DFT results

compound & symmetry & system & method & cell volume per atom [A^3/atom] & experimental value \\
\hline
Ag4Al3 & Immm & - & PBEsol & 16.1 & - \\
BaPbZr2O6 & Imm2 & - & PBEsol & 14.5 & - \\
HfSeH2 & R-3m & under biaxial strain of -3% in the (0001) plane & optB88-vdW & 12.2 & - \\
In7Sn2 & P-31m & under biaxial strain of +1.6% in the (11-20) plane & r2SCAN & 27.1 & - \\
YAgSeS & P3m1 & under biaxial strain of -1% in the (0001) plane & MS-B86bl & 24.8 & - \\
Ta6C5 & C2/m & -2% biaxial strain in the (001) plane & BEEF-vdW & 11.8 & - \\
In3SbTe2 & C2/m & - & OFR2 & 28.5 & - \\
Mg6SSe2Te3 & Pm & under biaxial strain of -2.4% in the (100) plane & PET-OMAD-S (machine-learned potential) & 28.1 & - \\
BaCaF2 & R-3m & - & PBEsol & 25.8 & - \\
Cd2Mg2HgZnS6 & Cm & - & HSE06 & 23.6 & - \\
GaAlB2N4 & Cm & -0.8% biaxial strain in the (100) plane & SevenNet-l3i5 (machine-learned potential) & 8.3 & - \\
Fe5Ga & Cmmm & - & MACE-MPA-0 (machine-learned potential) & 12.2 & - \\
LiCuHfBr6 & R3 & - & HSE06+D3(BJ) & 25.9 & - \\
MgNiO2 & Pmmm & under uniaxial strain of -3% in the [001] direction & HSE06 & 9.0 & - \\
wurtzite AlP & - & under 6 GPa & AM05 & 19.3 & - \\
HfZr3Zn2In2 & I4mm & - & HISS & 20.0 & - \\
SrCuF4 & I4/mcm & - & HSE06 & 14.4 & volume 14.16 Å³/atom (diffraction) \\
NaGeSb & P6_3mc & under biaxial strain of +1% in the (0001) plane & PBEsol & 27.7 & - \\
PtAlSi & F-43m & - & r2SCAN & 16.2 & - \\
Sc2AsTe & R-3m & - & PBEsol & 22.1 & - \\
HgSb2Se2Cl2 & C2/m & under biaxial strain of +2.4% in the (001) plane & optB88-vdW & 27.8 & - \\
PtNiCuAl3 & P3m1 & under uniaxial strain of +1.2% in the [1-100] direction & MACE-MPA-0 (machine-learned potential) & 13.2 & - \\
KNaMgTe2 & I-4m2 & - & vdW-DF3-opt1 & 32.7 & - \\
Cs2KRbPt2C4 & Cm & - & N12 & 27.3 & - \\
PNO & P-4 & - & r2SCAN & 12.4 & - \\
Ag2GaAlO4 & Pnnm & - & PET-OMAD-S (machine-learned potential) & 11.4 & - \\
TaV3Pd4 & I4mm & - & r2SCAN & 14.7 & - \\
ordered AlAs0.5Sb0.5 & I-42d & - & PET-MAD-S 1.6 (machine-learned potential) & 26.1 & - \\
Ca6Se3TeS2 & C2/m & - & HSE06 & 26.2 & - \\
HgSnAs2 & I-42d & - & HISS & 27.8 & - \\
RbKCaSnO4 & P2/m & - & r2SCAN & 15.3 & - \\
Hf2WAl3 & R-3m & - & PBEsol & 17.2 & - \\